Calculated properties

## antiferrodistortive SrTiO3
GGA-PBE results
crystal density: 5.003 g cm⁻³
average nearest-neighbor distance ⟨d_NN⟩: 2.111 Å
cell length a: 5.555 Å
unit cell dimension c: 7.893 Å
average nearest-neighbor distance at the 6-coordinate Ti site: 1.972 Å
measured: a = 5.507, c = 7.796 Å (50 K); SrTiO3 (Pm-3m): density = 5.1 g/cm³